DFT results

At the an optimally tuned hybrid level, trigonal Mg<sub>2</sub>CaN<sub>2</sub> (P-3m1) shows a calculated E<sub>g</sub> of 3.6 eV. Experiment gives it a band gap of 3.2 eV (trigonal P-3m1, powder, 300 K, diffuse reflectance).
At the HSE06 hybrid DFT level, trigonal Sc<sub>2</sub>CI<sub>2</sub> (P-3m1) shows a calculated E<sub>g</sub> of 0.7 eV.
At the r2SCAN meta-GGA level, tetragonal CdAsO<sub>2</sub>F (P4/nmm) shows a calculated E<sub>g</sub> of 0.1 eV.
According to HSE06 hybrid DFT, Li$_{2}$SrMgF$_{6}$ (No. 1) has a calculated E<sub>g</sub> of 9.0 eV.